Calculated properties

Compound	Space group	Case	measured	Theory	Result
open-framework Si (Si24)	-	-1.2% uniaxial strain parallel to [010]	Si (Cmcm): a = 3.815, b = 10.684, c = 12.628 Å (single crystal, 100 K, single-crystal X-ray diffraction, on the paper's own axes); unstrained Si (Si24, Cmcm): density 2.163 g/cm³	GGA-PBE	unit cell dimension a 3.860 Å; lattice constant b 10.62 Å; lattice parameter c 12.78 Å; mass per unit volume 2.136 g cm⁻³; mean NN distance 2.340 Å; minimum first-shell distance around Si 2.330 Å
KCaZrTaO6	F-43m	-	-	r²SCAN	unit cell dimension a 8.119 Å; mass per unit volume 5.552 g cm⁻³; mean NN distance 2.169 Å; minimum first-shell distance around Ca 2.871 Å; longest Ca–neighbour distance in the first coordination sphere 2.871 Å